{"formula": "Pd₃Ni₂(103)", "sg": "#129", "xc": "PBEsol", "specific surface energy [J m⁻²]": 2.0}
{"formula": "TiNi2Si2Bi", "sg": "P4mm", "xc": "r2SCAN", "remark": "the magnetic order is undecided", "largest local moment [μB]": 0.30, "saturation magnetisation μ_0M_s [T]": 0.02, "magnitude of the spin polarisation of the Fermi-level density of states [%]": 6, "ferromagnetic stabilization energy relative to the lowest competing magnetic order [meV per magnetic atom]": -2}
{"formula": "Cr₂P", "sg": "#62", "xc": "r2SCAN", "largest local moment [μB]": 2.87, "saturation magnetisation μ_0M_s [T]": 0.00, "magnitude of the spin polarisation of the Fermi-level density of states [%]": 0.00}
{"formula": "CuMg₈As₆", "sg": "#157", "xc": "r2SCAN", "modulus of rigidity [GPa]": 22, "Young's modulus [GPa]": 58}
{"formula": "YAlB₂O₆", "sg": "#176", "xc": "r2SCAN", "modulus of rigidity [GPa]": 65, "Young's modulus [GPa]": 174}
{"formula": "TeO₃", "sg": "#63", "xc": "r²SCAN+rVV10", "calculated E_gap [eV]": 1.7, "experiment": "TeO3 (VF3-type rhombohedral (phase I, beta-TeO3), R-3c): band gap 3.25 eV (powder)"}
{"formula": "TiSbO₂", "sg": "#36", "xc": "r²SCAN+U+rVV10", "mean atomic volume [Å³ per atom]": 15}
{"formula": "WRu₄Sr₈TeO₂₄", "sg": "#10", "xc": "HSE06", "calculated E_gap [eV]": 2.6}
{"formula": "Au₃RhSb₂", "sg": "#55", "xc": "r²SCAN+rVV10", "ΔE_f [eV per atom]": 0.0}
{"formula": "Ag₂BaSe₂(100)", "sg": "#141", "xc": "r2SCAN", "specific surface energy [J m⁻²]": 0.3}
{"formula": "ZnBa₂Sb₂(010)", "sg": "#72", "xc": "r2SCAN", "specific surface energy [J m⁻²]": 0.3}
{"formula": "MoLa₂O₅", "sg": "#83", "xc": "HSE06", "calculated E_gap [eV]": 1.5}
{"formula": "Cu₂Ba₃O₅", "sg": "#63", "xc": "r2SCAN", "calculated smallest valence-to-conduction band separation at the same k-point [eV]": 1.00}
{"formula": "YScAl2O6", "sg": "I41/a", "xc": "r2SCAN", "mean atomic volume [Å³ per atom]": 11}
{"formula": "Cr₂Ti₅C₇", "sg": "#2", "xc": "r2SCAN", "mass density [g/cm³]": 5.22, "energy relative to the most stable decomposition products [meV atom⁻¹]": 51, "crystal binding energy relative to isolated atoms [eV per atom]": 6.63, "Fermi-level density of states [per eV per atom]": 0.29}
{"formula": "As₂O₃F₄", "sg": "#15", "xc": "r2SCAN", "compression modulus [GPa]": 19}
{"formula": "FeCuO₂", "sg": "#110", "xc": "r²SCAN+U", "energy gain of noncollinear order over the lowest collinear state [meV per magnetic atom]": 0.0, "stabilisation energy of non-collinear magnetic order at fixed crystal structure [meV per magnetic atom]": 0.0, "noncoplanar stabilization energy relative to the most stable coplanar or collinear spin configuration [meV per magnetic atom]": 0.0, "energy lowering from the trial's own spin structure to the most stable one found, whether collinear or non-collinear [meV per magnetic atom]": 0.0, "net moment per magnetic atom from an unconstrained noncollinear calculation [μB]": 0.00, "magnetisation with non-collinear order allowed [T]": 0.00}
{"formula": "jacutingaite (Pt₂HgSe₃)", "xc": "r2SCAN", "ΔE_f [eV per atom]": -0.4}
{"formula": "NbLi₃O₃", "sg": "#31", "xc": "r2SCAN", "calculated E_gap [eV]": 1.6}
{"formula": "ZnRu₂Ba₂Sb₄", "sg": "#129", "xc": "r2SCAN", "mean atomic volume [Å³ per atom]": 28}
{"formula": "cubic perovskite MnTlCl₃", "sg": "#221", "xc": "r²SCAN+U+rVV10", "compression modulus [GPa]": 41}
{"formula": "MgKP", "sg": "#129", "xc": "HSE06", "calculated E_gap [eV]": 2.6}
{"formula": "SiN₂O₇", "sg": "#2", "xc": "r²SCAN+rVV10", "calculated smallest valence-to-conduction band separation at the same k-point [eV]": 1.35}
{"formula": "RuZnAg₂O₄", "sg": "#2", "xc": "r2SCAN", "remark": "the magnetic order is undecided", "largest local moment [μB]": 0.73}